{"compound": "MgCdTe2", "space_group": "R3m", "method": "hybrid DFT (HSE06)", "computed E_gap [eV]": 2.05}
{"compound": "Cs2NaYCl6", "space_group": "P4/mmm", "system": "pressurized to 8 GPa", "method": "DFT (LDA)", "computed E_gap [eV]": 3.61}
{"compound": "CdHgZnTe3", "space_group": "Imm2", "method": "DFT (PBEsol)", "computed E_gap [eV]": 0.21}
{"compound": "Sc2InAlN4", "space_group": "C2/m", "method": "DFT (PBE)", "computed E_gap [eV]": 1.59}
{"compound": "In6NBr3", "space_group": "Fm-3m", "system": "constrained to the Li6NBr3 lattice", "method": "PBE+D4", "computed E_gap [eV]": 0.00}
{"compound": "ZrGeO4", "space_group": "P4/nbm", "method": "hybrid DFT (HSE06)", "computed E_gap [eV]": 5.38}
{"compound": "GaSbN2", "space_group": "P3m1", "system": "pressurized to 0.5 GPa", "method": "PW91", "computed E_gap [eV]": 0.16}
{"compound": "PbGeSi14", "space_group": "P-42m", "method": "GFN1-xTB (tight binding)", "computed E_gap [eV]": 0.00}
{"compound": "PbSi2C3", "space_group": "P3m1", "method": "HSE06+D3(BJ)", "computed E_gap [eV]": 1.13}
{"compound": "AlBNP", "space_group": "P-6m2", "method": "PBE+D3(BJ)", "remark": "doubtful: the gap is so narrow that the bands may be crossed or inverted", "computed E_gap [eV]": 0.12}
{"compound": "InAlP2", "space_group": "P3m1", "method": "HSE06@PBE", "computed E_gap [eV]": 1.78, "lab value": "In0.5Al0.5P (zincblende random alloy, F-43m): smallest direct gap 2.6 eV (film, low-temperature optical absorption)"}
{"compound": "CsCuVN2", "space_group": "P-4m2", "method": "DFT (r2SCAN)", "computed E_gap [eV]": 0.00}
{"compound": "WRuO4", "space_group": "P-6m2", "method": "vdW-DF2", "computed E_gap [eV]": 0.00}
{"compound": "Y3Sc2InN6", "space_group": "Cm", "method": "DFT (LDA)", "computed E_gap [eV]": 0.55}
{"compound": "Sr2H2ClBr", "space_group": "P4mm", "system": "+2.25% shear strain between [110] and [001]", "method": "AM05", "computed E_gap [eV]": 3.83}
{"compound": "PI3", "space_group": "P6_3", "method": "HSE06@PBE", "computed E_gap [eV]": 2.76}